HfZrW2Ge2 (hafnium zirconium tungsten germanide) in I4mm, no. 107 was studied in HSE06 (remark: without LO-TO splitting), where its highest optical phonon frequency at Γ equals 260 cm^-1.

SbSc2Se in R3m, no. 160 was studied in r2SCAN, where its E_f equals -1.4 eV per atom.

intermetallic Dy2CuAu in Fm-3m, no. 225 (shear strain of +1.5% between the [110] and [001] directions) was studied in HSE06, where its net magnetization equals 2.6 Bohr magnetons per atom.

Within PBEsol, Cs2SSe3SrZn2 in Cm, no. 8 is found to have an electron effective mass of 0.25 m0.

Within DD-r²SCANH, Cl6CsInKSc in R3, no. 146 is found to have a calculated band gap of 5.2 eV.

S3SeSnZn2 in Cm, no. 8 was studied in HSE06, where its average volume per atom equals 24 Å^3/atom.

Within r2SCAN, intermetallic TiPd7 in Fm-3m, no. 225 (biaxially strained by +3% in the (001) plane, cell otherwise fixed) (remark: without LO-TO splitting) is found to have a highest optical phonon frequency at Γ of 202 cm^-1.

SSeSi in P2/m, no. 10 was studied in r²SCAN+D3(BJ), where its calculated direct gap Eg,dir equals 1.143 eV.

Within PBEsol, F2TeTh in Pmmn, no. 59 (remark: without LO-TO splitting) is found to have a highest optical phonon frequency at Γ of 384 cm^-1.

intermetallic InBi in F-43m, no. 216 was studied in LDA, where its average volume per atom equals 36 Å^3/atom. When InBi (P4/nmm) is measured, the volume is 29.88 Å³/atom (diffraction).

Si7C in Amm2 (+3.38% shear strain between [100] and [001]) was studied in HSEsol (remark: without LO-TO splitting), where its highest optical phonon frequency at Γ equals 661 cm^-1.

Ca3SbBr3 in Pm-3m was studied in PET-MAD-S 1.6 (machine-learned potential), where its G_VRH equals 22.05 GPa, its Young's modulus E in the Hill approximation equals 53.53 GPa, its elastic tensor component C11 equals 76.15 GPa, its elastic tensor component C12 equals 8.71 GPa, its elastic tensor component C44 equals 16.48 GPa and its isotropic Poisson ratio (VRH) equals 0.214.

Within TM, HfTiMoPt in P4mm is found to have a calculated band gap of 0.0 eV.

intermetallic SrCaPd2Zn in Imm2, no. 44 was studied in MS-PBEl, where its average volume per atom equals 23 Å^3/atom.

Within vdW-DF3-opt1, BeSeTe3Zn3 in Cm, no. 8 is found to have an electron effective mass of 0.14 m0.

Within PBEsol, InGaAs2 in P3m1 is found to have a lowest zone-center optical phonon frequency (negative if imaginary) of 44.09 cm^-1, a direction-averaged lattice contribution to the thermal conductivity at 300 K of 14.72 W/(m·K), a 300 K lattice thermal conductivity (LTC) transverse to the c axis of 15.38 W/(m·K), a c-axis component of the lattice thermal conductivity tensor at 300 K of 13.40 W/(m·K) and an isotropic average of the lattice thermal conductivity tensor at 300 K in the absence of isotopic disorder of 14.81 W/(m·K). Measurements on In0.5Ga0.5As (alloy, F-43m) find a thermal conductivity of 0.05 W/(cm K) (polycrystal, lattice part, minimum of the alloy series).